First-principles data

When orthorhombic BaCa₂IrO₅ (Immm) is calculated with DFT (r2SCAN), the density of states at the Fermi energy is 0.21 per eV per atom.

We ran r2SCAN+rVV10 on monoclinic La₄Bi₂SbAs (P2/m) and found that its orbital-resolved DOS at EF for La 5d (eV⁻¹ per La atom) is 0.064, its orbital-resolved DOS at EF for La 4f (eV⁻¹ per La atom) is 0.017, its orbital-resolved DOS at EF for Bi 6s (eV⁻¹ per Bi atom) is 0.00, its orbital-resolved DOS at EF for Bi 6p (eV⁻¹ per Bi atom) is 0.073, its orbital-resolved DOS at EF for Sb 5s (eV⁻¹ per Sb atom) is 0.00 and its orbital-resolved DOS at EF for Sb 5p (eV⁻¹ per Sb atom) is 0.050.

We ran DFT (r2SCAN) on LaRh2B2C (I4/mmm) and found that its number of electrons in occupied 2p states per B atom is 2.4, its band center ε_2p − EF of occupied B states is -4.26 eV, its number of electrons in occupied 2p states per C atom is 3.3 and its band center ε_2p − EF of occupied C states is -4.01 eV.

When tetragonal La₂ZrPt₄Ga₃ (P-4m2) is calculated with DFT (r2SCAN), the formation energy is -1.07 eV/atom.

We ran DFT (r2SCAN) on hexagonal Hf₃Zr₃VBi₂ (P-62m) and found that its DOS at the Fermi level (SOC included) is 0.45 per eV per atom.

We ran r2SCAN+U on triclinic Cu₉O₂(SeO₃)₄Cl₆ (P1) and found that its Curie-Weiss temperature θCW is -33 K.

When C28H24Cu2N6O12 (P-1) is calculated with r2SCAN+rVV10, the total magnetic moment per atom is 0.00 μ_B/atom.

We ran DFT (r2SCAN) on tetragonal Sc₂Pd₂In (P4/mbm) and found that its real relative permittivity (n² − k²) at 633 nm is -3.6 and its Im(ε) at 633 nm is 15.

When monoclinic Sc₄Nb₂Al₃C₃ (C2/c) is calculated with DFT (r2SCAN), the V/N is 16.4 A^3/atom.

When monoclinic Ba₃In₄Al₂ (C2/m) is calculated with DFT (r2SCAN), the calculated electronic band gap is 0.00 eV.

We ran DFT (r2SCAN) on rhombohedral Ca₂Ag₂Au₁₅ (R-3m) and found that its mean imaginary part of the interband dielectric function from 800 to 2500 nm is 28.

When rhombohedral LiPaNSe (R-3m) is calculated with DFT (r2SCAN), the NN Pa–N separation is 2.23 Å and the NN Li–Se separation is 2.46 Å.

When monoclinic K₂Tl₂SnO₆ (C2/m) is calculated with DFT (r2SCAN), the calculated electronic band gap is 1.61 eV.

Experiment gives Li2GeTeO6 (R3) a band gap of 4.65 eV (powder, diffuse reflectance). When Li2GeTeO6 (R3) is calculated with hybrid DFT (HSE06), the calculated electronic band gap is 5.26 eV.

When tetragonal Ta₃Sn (P4/mmm) is calculated with DFT (r2SCAN), the CIELAB lightness is 78, the a* coordinate in CIELAB color space is 0.00, the CIELAB b* is 0.00 and the C*ab is 0.00.

We ran hybrid DFT (HSE06) on tetragonal Ag₅InF₈ (I-4) and found that its calculated smallest valence-to-conduction band separation at the same k-point is 2.06 eV and its calculated band gap with SOC is 1.84 eV.